1. strontium chloride (SrCl₂) (Pnnm): DFT-PBEsol Debye temperature derived from elastic moduli 166.2 K [experiment: SrCl2 (fluorite, Fm-3m): Debye temperature = 236.7 K (298 K, from elastic constants, from Hill average velocities, Brillouin scattering elastic constants)]
2. NaInO2 (R-3m), -2.25% uniaxial strain along [0001], other dimensions held: PBE+D3(BJ) calculated band gap 2.19 eV [experiment: unstrained NaInO2 (rhombohedral delafossite, R-3m): band gap = 3.9 eV (powder, diffuse reflectance spectroscopy)]
3. O3-sodium cobalt oxide, under biaxial strain of +0.5% in the (0001) plane: LDA (VWN) calculated minimum direct band gap 0.807 eV
4. rocksalt calcium selenide, at p = 4 GPa: DFT (LDA) B0 73 GPa [experiment: CaSe (NaCl type, Fm-3m) at ambient pressure: bulk modulus = 49 GPa (mean cation polyhedral modulus, equals crystal's by symmetry)]
5. cooperite (platinum(II) sulfide), at p = 3 GPa: DFT-PBEsol volume per atom 17.9 Å³ per atom [experiment: PtS (P42/mmc) at ambient pressure: volume = 18.36 Å³/atom (diffraction)]
6. half-Heusler zirconium nickel tin: r²SCANh calculated band gap 0.90 eV [experiment: band gap = 0.5 eV (half-Heusler, single crystal, angle-resolved photoemission spectroscopy)]
7. L11 PtCu (R-3m), at 15 GPa: DFT-r2SCAN volume per atom 12.8 Å³ per atom
8. wurtzite boron phosphide, +1% [0001] uniaxial strain: RPBE E_strain 1.526 meV per atom, σ (uniaxial, tension positive) 4.191 GPa
9. cubic boron arsenide: DFT-PBEsol a 4.778 Å, ρ 5.222 g cm⁻³, mean nearest-neighbor separation 2.069 Å, shortest B–neighbor distance in the first coordination shell 2.069 Å, maximum first-shell B–neighbour separation r_max 2.069 Å [experiment: a = 4.78 Å (zincblende, 298 K), density = 5.22 g/cm³]
10. wurtzite CdSe (P63mc), -1% biaxial strain in the (0001) plane: HSE06@PBE calculated minimum direct band gap 1.435 eV [experiment: unstrained CdSe (α, P63mc): band gap = 1.74 eV (298 K)]
11. ordered Si₀.₅Ge₀.₅O₂ (I4₁md): DFT-PBEsol S-wave velocity of the polycrystalline material 5.557 km s⁻¹, Debye temperature derived from elastic moduli 894.2 K
12. silver iodide (AgI) (F4̄3m): DFT-PBE calculated minimum direct band gap 1.343 eV [experiment: band gap = 2.82 eV (sphalerite, 300 K, direct)]